First-principles data

## SnTe, sheet
HSE06@PBE results
VBM depth below vacuum: 4.3 eV

## cubic cesium strontium iodide [Pm-3m, cubic]
DFT-PBE results
E_form: -1.8 eV per atom

## hexagonal AlB2P3 [P-6m2, hexagonal]
DFT (LDA) results
D(E) averaged from about 0.4 eV below to about 0.4 eV above EF: 0.241 states/eV per atom

## orthorhombic CsPbClI2 [Pmmm, orthorhombic]
DFT-PBE results
B0: 15 GPa

## Ge8SSe7 [Cm], +1.6% biaxial strain in the (001) plane
rev-vdW-DF2 results
longest S bond length in the first coordination shell: 2.497 Å
out-of-plane strain ε⊥ for the (001) orientation: -0.620 %

## orthorhombic CdBeSSe [Pmm2, orthorhombic]
DFT-PBEsol results
remark: without LO-TO splitting
highest Γ-point phonon frequency: 513 cm^-1

## hexagonal HfMn6Sn6 [P6/mmm, hexagonal], uniaxially strained by -0.75% along [0001]
DFT-PBEsol results
D(E) averaged from about 0.4 eV below to about 0.4 eV above EF: 0.546 states/eV per atom
spin polarization around the Fermi energy: -2.44 %
largest single-site spin moment (m_max): 2.237 Bohr magnetons
total energy per atom referenced to zero strain: 0.845 meV atom⁻¹
applied uniaxial stress (σ > 0 for tension): -1.983 GPa
experiment: unstrained HfMn6Sn6 (P6/mmm): ordered moment = 2.18 μB (powder, for Mn, 2 K, neutron diffraction)

## chalcopyrite copper gallium ditelluride [I-42d, tetragonal], under biaxial strain of -0.8% in the (001) plane
DFT-PBE results
total energy per atom referenced to zero strain: 0.737 meV atom⁻¹
mean biaxial stress (tension positive): -0.539 GPa

## tetragonal Hf2ZrTiO8 [P-42m, tetragonal], under biaxial strain of -1.2% in the (001) plane
PW91 results
total energy per atom referenced to zero strain: 4.115 meV atom⁻¹
mean biaxial stress (tension positive): -5.110 GPa

## hexagonal In2BN3 [P63mc, hexagonal]
PET-OMAD-S (machine-learned potential) results
volume: 12 Å^3/atom

## tetragonal SrPbTi2S6 [P4/mmm, tetragonal]
PET-MAD-S 1.6 (machine-learned potential) results
remark: without LO-TO splitting
highest Γ-point phonon frequency: 393 cm^-1

## B2 YRh [Pm-3m, cubic], under uniaxial strain of -2.25% in the [001] direction, other dimensions fixed
DFT-PBEsol results
remark: without LO-TO splitting
highest Γ-point phonon frequency: 154 cm^-1

## trigonal ordered Ga0.625Al0.375N [P3m1, trigonal], uniaxially strained by +1% along [1-100]
PET-MAD-S 1.6 (machine-learned potential) results
volume: 11 Å^3/atom

## orthorhombic Pb3HfNb2O9 [Cmmm, orthorhombic], under biaxial strain of -2.4% in the (001) plane
DFT-PBEsol results
D(E) averaged from about 0.4 eV below to about 0.4 eV above EF: 0.303 states/eV per atom
mean biaxial stress (tension positive): -10.86 GPa

## CdHgSTe [P3m1], +2% biaxial strain in the (0001) plane
PET-OMat-S (machine-learned potential) results
lowest optical phonon frequency at Γ (imaginary shown as negative): 20.57 cm^-1

## cubic strontium titanium oxide, uniaxially strained by +2% along [110]
r2SCAN+rVV10 results
volume: 12 Å^3/atom
experiment: unstrained SrTiO3 (Pm-3m): volume = 11.91 Å³/atom (diffraction)

## tetragonal Ru7Cu [P4/mmm, tetragonal]
PET-OMat-S (machine-learned potential) results
elastic stiffness constant C11: 423.8 GPa
elastic stiffness constant C12: 91.35 GPa
elastic stiffness constant C13: 233.3 GPa
elastic stiffness constant C33: 356.4 GPa
elastic stiffness constant C44: 126.7 GPa

## B32 LiCd
DFT-PBEsol results
volume: 18 Å^3/atom

## 4H-tin(IV) sulfide
DFT (LDA) results
G_VRH: 27.83 GPa
Young's modulus (Voigt–Reuss–Hill average): 69.06 GPa
elastic stiffness constant C11: 138.6 GPa
elastic stiffness constant C12: 38.24 GPa
elastic stiffness constant C13: 20.89 GPa

## tetragonal lead zirconate titanate 50/50 [P4mm, tetragonal]
DFT-PBE results
ΔE (vs. Pmm2 phase): -7.81 meV atom⁻¹

## nitratine (nitrate of soda) [R-3c, rhombohedral]
DFT-PBE results
remark: without LO-TO splitting
highest Γ-point phonon frequency: 1369 cm^-1
experiment: NaNO3 (R-3c): highest zone-centre phonon = 1384 cm⁻¹ (powder, film, micro-Raman)

## trigonal TaZr2CN2 [P3m1, trigonal], under an applied pressure of 6 GPa
DFT-PBEsol results
calculated E_gap: 0.0 eV

## alpha-trizinc diphosphide [P42/nmc, tetragonal], under biaxial strain of +3% in the (100) plane
PET-OMat-S (machine-learned potential) results
volume: 20 Å^3/atom
experiment: unstrained Zn3P2 (P42/nmc): volume = 18.59 Å³/atom (diffraction)

## monoclinic Ir3Te5Se [Cm, monoclinic]
DFT (r2SCAN) results
volume: 23 Å^3/atom